Q: What does r2SCAN give for RbCa₄AsO₃ [P6̄m2] (+1.6% axial strain in the [0001] direction)?
A: The energy relative to the unstrained cell is 0.867 meV/atom and the uniaxial stress, positive in tension is 0.732 GPa.

Task: estimate the SCAN result for Li₃Cd [Fm3̄m] (+1.5% axial strain in the [111] direction).
Answer: volume 18 Å³ per atom

Task: estimate the PBE+D3(BJ) result for MoSSe [P3m1].
Answer: calculated band gap 0.6 eV
In experiments on MoSSe (P3m1), the band gap is 1.96 eV (film, 1 layer, 13 K, scanning tunnelling spectroscopy).

Task: estimate the LDA result for TiHf₂SiO₈ [Pm].
Answer: calculated band gap 1.9 eV

Task: estimate the PBE result for tetragonal rutile VO₂ (+1.2% axial strain in the [001] direction).
Answer: density of states within about 0.2 eV of the Fermi level 0.482 states/eV per atom, spin polarisation near the Fermi level 99.28 % and largest spin moment on one atom 1.184 μB

Task: estimate the MS2 result for InGa3Se3S [P3m1] (+2% biaxial strain in the (0001) plane).
Answer: calculated band gap 0.7 eV

Q: What does PET-OMat-S (machine-learned potential) give for matlockite-type NdOCl (+1% axial strain in the [100] direction)?
A: The volume is 19 Å³ per atom.
Measurements on unstrained NdOCl (P4/nmm) find a volume of 18.25 Å³/atom (diffraction).

Q: What does PBE+U give for Li₆ZnS₄ [P6₃mc]?
A: The hole mass (harmonic mean over directions) is 0.728 m_e.